1. hexagonal LaH3O3 (P63/m, hexagonal), (0001) face, film thickness 3.8 Å: HISS theoretical band gap 6.65 eV
2. BaPtSn3 (I4mm, tetragonal), Sb substitutional on Sn (SbSn) (8-fold site), 1 out of 15: r2SCAN meta-GGA lattice parameter along the a axis 4.948 Å, cell parameter along the c axis 11.10 Å, average of the 2 shortest interatomic distances from the doping site 2.696 Å, ΔV/V (per-atom volumes) 0.127 %
3. ZrNbCo4 (F-43m), W substituting for Zr, 1 in 4: HSE06 hybrid DFT average DOS within approximately ±0.4 eV of the Fermi level 0.508 states/eV per atom, spin polarization P close to the Fermi level 35.45 %, total magnetization of the cell 23.96 μB, largest single-site spin moment (m_max) 1.894 μB
4. Sc2NiAs (Amm2, orthorhombic): MACE-MPA-0 (machine-learned potential) ΔE_f -0.91 eV per atom
5. BaMgAgGe2 (I-4m2), (100) surface, 9.0 Å film: r2SCAN meta-GGA surface energy γ 0.90 J/m2
6. MgZnS2 (I-42d, tetragonal), (110) face, film thickness 3.9 Å: DFT (PBEsol) EA 3.26 eV
7. Ti3FeCoZn (I4/mmm, tetragonal): PET-OMat-S (machine-learned potential) volume per atom 13.9 Å³/atom
8. FrNa2Bi, (010) film, ~8 Å thick, indexed on the ordered crystal's axes: r2SCAN meta-GGA theoretical band gap 0.50 eV
9. InAl3B2As6 (P1, triclinic): r2SCAN meta-GGA lattice parameter along the a axis 3.861 Å, unit cell dimension b 6.686 Å, cell parameter along the c axis 10.38 Å
10. SrYAu2Zn2 (P-3m1, trigonal): PET-OMAD-S (machine-learned potential) (remark: without LO-TO splitting) highest-frequency Γ mode without LO–TO splitting 176 cm-1
11. Sr2PdTeO6 (C2/m, monoclinic): r2SCAN meta-GGA ΔE_f -1.98 eV per atom
12. 2H-copper aluminum oxide (P63/mmc, hexagonal): HSE06 hybrid DFT theoretical direct gap E_g,dir 3.951 eV
13. 4Hb-TaSe2 (P63/mmc), Si substituting for Se (site 1 of 2), 1 in 24: rVV10 average DOS within approximately ±0.4 eV of the Fermi level 0.562 states/eV per atom
14. zircon-type ScVO4 (I41/amd), Na substituting for V, 1 in 8: DD-RSH-CAM theoretical largest eigenvalue gap in the neighborhood of the Fermi level 4.378 eV, theoretical gap between the highest occupied and lowest unoccupied levels 4.378 eV, total magnetization of the cell 4 μB, largest single-site spin moment (m_max) 0.827 μB; vs experiment: undoped ScVO4 (I41/amd): optical gap 3.49 eV (77 K, lowest band of the luminescence excitation spectrum)
15. Ti2Ni3Cu3 (R32, rhombohedral), (10-10) face, film thickness 9.8 Å: HISS theoretical band gap 0.00 eV
16. RbLiCl2 (Cmcm, orthorhombic), Se substitutional on Cl (SeCl) (4-fold site), 1 out of 24: DFT-LDA (remark: doubtful: it includes the strain energy of another functional's geometry) energy of substitution 3.68 eV